Simulation summary

Compound & Symmetry & Case & Functional & Result & measured \\
\hline
Hf4O10Ti & C2/m & - & PBEsol & volume 10 Å³/atom & - \\
CsCuI3 & P63/mmc & on the lattice of CsMnI3 & HSE06 & largest spin moment on one atom 0.264 μB & - \\
beta′-AgMg & - & - & vdW-DF-C09 & volume 18 Å³/atom & volume 17.64 Å³/atom (diffraction) \\
LaO3Y & P3m1 & at 5 GPa & PBE0@PBE & theoretical smallest direct gap 6.962 eV & - \\
Br3CsPb & I4/mcm & - & CHGNet 0.3.0 (machine-learned potential) & energy relative to the Pnma structure 3.10 meV/atom & - \\
InAl5 & P2/m & - & PBE & theoretical band gap 0.0 eV & - \\
Ga2In6STe7 & Amm2 & - & PBEsol & formation energy -0.3 eV/atom & - \\
HCdOCl & P63mc & - & PBE0@PBE & theoretical smallest direct gap 4.610 eV & - \\
Ni2Mo & P63/mmc & - & PET-OMat-S (machine-learned potential) & bulk modulus 232 GPa & - \\
Hf3ZrS6Se2 & Pm & - & PBE & hole mass (harmonic mean over directions) 0.398 m_e & - \\
BaCoOS & Cmcm & uniaxial strain ∥ [010]: +0.75% & PBEsol & longest distance from S to its first shell of neighbours 2.263 Å; mean transverse strain -0.254 % & - \\
CdMgS2 & I-42d & - & MACE-MPA-0 (machine-learned potential) & elastic constant C44 26.62 GPa & - \\
CsH2O3PTe & Cm & - & PBEsol & static dielectric constant 6 & - \\
O8Sc2TaV & I-4 & +1.5% (001) biaxial strain & r2SCAN & mean in-plane stress, positive in tension 5.682 GPa & - \\
Ba2NbO6Ti & P4/mmm & [100]–[001] shear strain: +6.75% & PET-OMat-S (machine-learned potential) & lowest optical phonon at the zone centre (negative if imaginary) -95.28 cm⁻¹ & - \\
AuGaTe2 & P4/mmm & P4/mmm configuration, 50% heteroatomic pairs & PBE & volume 25 Å³/atom & - \\